Compound & Symmetry & experiment & Method & Remark & Result \\
\hline
NaGaO$_2$ (sodium gallate) & I$\bar{4}$2d & NaGaO2 (Pna21): volume 13.12 Å³/atom (diffraction) & DFT (r2SCAN) & - & volume 12.9 A^3/atom \\
Mg$_2$CdN$_2$ & I4/mmm & - & DFT (r2SCAN) & without LO-TO splitting & highest-frequency Γ mode without LO–TO splitting 639 cm^-1 \\